## B2 AuZn
r²SCAN results
density of states N(E) averaged over approximately EF ± 0.2 eV: 0.224 states/eV per atom
Fermi velocity averaged over the Fermi surface: 15.87 10⁵ m/s

## GaPd (No. 221)
HISS results
density of states N(E) averaged over approximately EF ± 0.2 eV: 0.300 states/eV per atom
Fermi velocity averaged over the Fermi surface: 10.65 10⁵ m/s

## Ge2LaPtSn (No. 107)
GGA-PBEsol results
density of states N(E) averaged over approximately EF ± 0.2 eV: 0.284 states/eV per atom
VRH shear modulus G: 27.70 GPa
E_VRH: 75.96 GPa
C11: 135.6 GPa
C12: 95.33 GPa
C13: 71.86 GPa

## Pd2ZnZr (No. 139)
GGA-PBEsol results
density of states N(E) averaged over approximately EF ± 0.2 eV: 0.697 states/eV per atom
Fermi velocity averaged over the Fermi surface: 1.758 10⁵ m/s
VRH shear modulus G: 46.04 GPa
E_VRH: 126.4 GPa
C11: 185.7 GPa
C12: 158.3 GPa

## NbPS (No. 71)
BEEF-vdW results
density of states N(E) averaged over approximately EF ± 0.2 eV: 0.614 states/eV per atom

## CoPd2Si6 (No. 164), in the unit cell of CoNi2Si6
LDA results
density of states N(E) averaged over approximately EF ± 0.2 eV: 0.147 states/eV per atom

## CaF2-type CoSi2, (110)-plane biaxial strain: +3%
LDA results
density of states N(E) averaged over approximately EF ± 0.2 eV: 0.355 states/eV per atom
Fermi velocity averaged over the Fermi surface: 7.086 10⁵ m/s
elastic strain energy: 20.03 meV/atom
avg. in-plane stress (+ = tension): 7.653 GPa

## Pt3Ti5 (No. 115)
r²SCAN results
density of states N(E) averaged over approximately EF ± 0.2 eV: 0.693 states/eV per atom

## GeMo3SnTi3 (No. 146)
r²SCAN results
density of states N(E) averaged over approximately EF ± 0.2 eV: 0.999 states/eV per atom

## AuCaSb (No. 186), uniaxially strained by +2.4% along [1-100], zero transverse strain
HSE results
density of states N(E) averaged over approximately EF ± 0.2 eV: 0.017 states/eV per atom
elastic strain energy: 5.870 meV/atom
σ (uniaxial, tension positive): 3.026 GPa

## Al3Ru2 (No. 139)
GGA-PBEsol results
density of states N(E) averaged over approximately EF ± 0.2 eV: 0.276 states/eV per atom

## AsGeRu2Sr (No. 107), biaxially strained by +3% in the (001) plane, cell otherwise fixed
r²SCAN results
density of states N(E) averaged over approximately EF ± 0.2 eV: 0.476 states/eV per atom
elastic strain energy: 28.18 meV/atom
avg. in-plane stress (+ = tension): 7.434 GPa

## AlCo2Ni (No. 123)
r²SCAN results
density of states N(E) averaged over approximately EF ± 0.2 eV: 0.648 states/eV per atom
Fermi velocity averaged over the Fermi surface: 2.561 10⁵ m/s
spin polarization ratio near the Fermi energy: -63.73 %
maximum local spin moment: 1.686 Bohr magnetons

## Ti4CSb2P (P-3m1)
LDA results
density of states N(E) averaged over approximately EF ± 0.2 eV: 0.640 states/eV per atom

## VW2 (No. 12)
LDA results
density of states N(E) averaged over approximately EF ± 0.2 eV: 0.517 states/eV per atom

## CuLaPb (No. 186)
GGA-PBEsol results
density of states N(E) averaged over approximately EF ± 0.2 eV: 0.195 states/eV per atom

## Cl5Fr2OW (No. 107), (001)-plane biaxial strain: +1%
r²SCAN results
remark: doubtful: the average over energy may be far from the value at the Fermi level itself, and can even change the other way
density of states N(E) averaged over approximately EF ± 0.2 eV: 0.531 states/eV per atom

## TiPdNiAl (F-43m)
GGA-PBEsol results
density of states N(E) averaged over approximately EF ± 0.2 eV: 0.854 states/eV per atom
Fermi velocity averaged over the Fermi surface: 3.081 10⁵ m/s
VRH shear modulus G: 45.67 GPa
E_VRH: 126.1 GPa
C11: 203.4 GPa
C12: 163.0 GPa

## Cu2Ga2LuZr (No. 187)
BEEF-vdW results
density of states N(E) averaged over approximately EF ± 0.2 eV: 0.664 states/eV per atom

## L21 Co2ScSn
optB88-vdW+SOC results
density of states N(E) averaged over approximately EF ± 0.2 eV: 0.390 states/eV per atom
maximum local spin moment: 0.631 Bohr magnetons
largest orbital moment magnitude on any atom: 0.028 Bohr magnetons
experiment: ordered moment = 0.55 μB (for Co, magnetization at 5 K)

## D022 VPt3 (I4/mmm), +1% biaxial strain in the (100) plane
HSE results
density of states N(E) averaged over approximately EF ± 0.2 eV: 0.601 states/eV per atom
spin polarization ratio near the Fermi energy: 54.06 %
maximum local spin moment: 1.929 Bohr magnetons
elastic strain energy: 2.925 meV/atom
avg. in-plane stress (+ = tension): 2.983 GPa
experiment: unstrained VPt3 (phase not stated): ordered moment = 1 μB (for V, 1.7 K, atomically ordered)

## A15 PdTi3
r²SCAN results
remark: doubtful: the average over energy may be far from the value at the Fermi level itself, and can even change the other way
density of states N(E) averaged over approximately EF ± 0.2 eV: 1.272 states/eV per atom

## Au4Si (No. 121), -3% [110] uniaxial strain
optB88-vdW results
density of states N(E) averaged over approximately EF ± 0.2 eV: 0.124 states/eV per atom
elastic strain energy: 1.427 meV/atom
σ (uniaxial, tension positive): -1.148 GPa

## AgAu2Zn (No. 123)
GGA-PBEsol results
density of states N(E) averaged over approximately EF ± 0.2 eV: 0.272 states/eV per atom
Fermi velocity averaged over the Fermi surface: 11.79 10⁵ m/s
VRH shear modulus G: 26.67 GPa
E_VRH: 75.37 GPa
C11: 169.4 GPa
C12: 122.7 GPa

## Al2B (No. 164)
GGA-PBEsol results
density of states N(E) averaged over approximately EF ± 0.2 eV: 0.266 states/eV per atom
directionally averaged bare plasma frequency: 9.239 eV
intraband plasma energy for polarisation parallel to the basal plane: 9.509 eV
c-axis unscreened plasma energy: 8.671 eV
mean ρ0 × λ over crystal directions: 7.493 10⁻¹⁶ Ω m²
resistivity–mean free path product in the basal plane: 7.136 10⁻¹⁶ Ω m²

## Al2NiRh (No. 160), in the unit cell of NiAgAl2
r2SCAN+rVV10 results
density of states N(E) averaged over approximately EF ± 0.2 eV: 0.648 states/eV per atom
Fermi velocity averaged over the Fermi surface: 4.039 10⁵ m/s

## Zr3FeO (Pm-3m)
BLYP results
remark: not the ground state
density of states N(E) averaged over approximately EF ± 0.2 eV: 1.054 states/eV per atom
spin polarization ratio near the Fermi energy: -25.51 %
maximum local spin moment: 2.704 Bohr magnetons

## SiW2 (No. 140)
LDA results
density of states N(E) averaged over approximately EF ± 0.2 eV: 0.586 states/eV per atom

## AuGeBi (P3m1)
GGA-PBEsol results
density of states N(E) averaged over approximately EF ± 0.2 eV: 0.460 states/eV per atom
Fermi velocity averaged over the Fermi surface: 10.62 10⁵ m/s

## AuBaO2 (No. 194)
MVS results
density of states N(E) averaged over approximately EF ± 0.2 eV: 1.571 states/eV per atom

## AsIn2Sb (No. 166)
HSE results
density of states N(E) averaged over approximately EF ± 0.2 eV: 0.425 states/eV per atom
Fermi velocity averaged over the Fermi surface: 9.379 10⁵ m/s

## Se2Te2WZr (No. 187)
rVV10 results
remark: doubtful
density of states N(E) averaged over approximately EF ± 0.2 eV: 0.730 states/eV per atom